Calculated properties

DFT-HSE06 gives TiZrO₄ (R3̄m, No. 166) a calculated band gap of 3.12 eV. Experiment gives TiZrO4 (alloy, Pbcn) a band gap of 3.65 eV (diffuse reflectance at room temperature). PBE+D3(BJ) predicts that Zr2Sn3Se10 (C2/m) (+3% biaxial strain in the (100) plane, other dimensions held) has a calculated band gap of 0.00 eV. PBE0@PBE predicts that ZnO (zinc(II) oxide) (F4̄3m, No. 216) (-4.5% equibiaxial strain in (110), other strain components zero) has a calculated band gap of 3.33 eV. As measured, unstrained ZnO (zinc blende, F-43m) has a band gap of 3.27 eV. DFT-HSE06 predicts that alpha-lead(IV) oxide (Pbcn, No. 60) (+2% equibiaxial strain in (100), other strain components zero) (remark: doubtful: the step to a band edge, which was taken from another method's bands, may not hold here) has a calculated band gap of 0.00 eV. Experimentally, unstrained PbO2 (β, P42/mnm) has an optical gap of 1.7 eV. DFT-r2SCAN predicts that NbAlN₂ (P3̄m1, No. 164) ((0001)-plane biaxial strain: -1.2%) has a calculated band gap of 0.00 eV. HSE06@PBE gives BaAl₂ZrO₆ (I4̄2m, No. 121) a calculated band gap of 4.79 eV. DFT-PBE predicts that CsGeI₂Br (Pmmm, No. 47) has a calculated band gap of 1.62 eV. DFT (LDA) gives Zr₆NiTe₂ (P6̄2m, No. 189) ((0001)-plane biaxial strain: +2.4%) a calculated band gap of 0.00 eV. DFT-PBE gives CdZnO₂ (Cm, No. 8) ((001)-plane biaxial strain: -3%) a calculated band gap of 0.00 eV. PBE0@PBE gives Sr₂MgWO₆ (strontium magnesium tungstate) (I4/m, No. 87) ((001)-plane biaxial strain: -2.4%) a calculated band gap of 5.57 eV. As measured, unstrained Sr2MgWO6 (I4/m) has an optical gap of 3.6 eV (onset of absorption, approximate). DFT-PBE predicts that a nanosheet of InGaSe₂ (biaxial in-plane strain ε = -0.75%) has a calculated band gap of 1.56 eV. DFT-PBE predicts that AgNiAl (R3m, No. 160) has a calculated band gap of 0.00 eV. DFT-PBEsol predicts that Mo2NbCN2 (Pm) (on the lattice of Ta2NbCN2) has a calculated band gap of 0.00 eV. HSE06@PBE predicts that 3R-MoSSe (R3m, No. 160) has a calculated band gap of 1.12 eV. When MoSSe (Janus 1H monolayer, P3m1) is measured, the optical gap is 1.75 eV (monolayer, 77 K, photoluminescence). DFT-r2SCAN predicts that Ti₂N₂O (Cmc2₁, No. 36) has a calculated band gap of 2.54 eV. DFT-PBEsol gives GaAlAs₂ (Cm, No. 8) ((100)-plane biaxial strain: -0.8%) a calculated band gap of 0.96 eV. DFT (LDA) predicts that TiO₂ (titania) (P4₂/mnm, No. 136) (constrained to the HfO₂ lattice) has a calculated band gap of 1.52 eV. In experiments on unstrained TiO2 (rutile, P42/mnm), the band gap is 3.1 eV (bulk). HSE06@PBE gives SnSi₃C₄ (P4̄3m, No. 215) (at 8 GPa) a calculated band gap of 2.58 eV. DFT-PBE gives Li2PdO2 (Immm) (-1.5% uniaxial strain along [010]) a calculated band gap of 1.28 eV. WC predicts that W₂TeO₉ (Cmmm, No. 65) (strained +4.5% in shear between [100] and [001]) has a calculated band gap of 0.31 eV. vdW-DF-C09 predicts that WZ indium(III) phosphide has a calculated band gap of 0.56 eV. Measurements on InP (P63mc) find a band gap of 1.42 eV (nanostructure, 300 K, photoluminescence). DFT-r2SCAN gives Sc₂MgO₄ (R3m, No. 160) (at 5 GPa) a calculated band gap of 3.35 eV. r2SCANh predicts that PbTiO3 (Pm-3m) (on the lattice of PbSnO3) has a calculated band gap of 2.70 eV. PBE0@PBE predicts that Ta₂O₅ (tantalum(V) oxide) (Pmm2, No. 25) has a calculated band gap of 4.55 eV. In the lab, Ta2O5 (phase not stated) shows a band gap of 4.0 eV (approximate).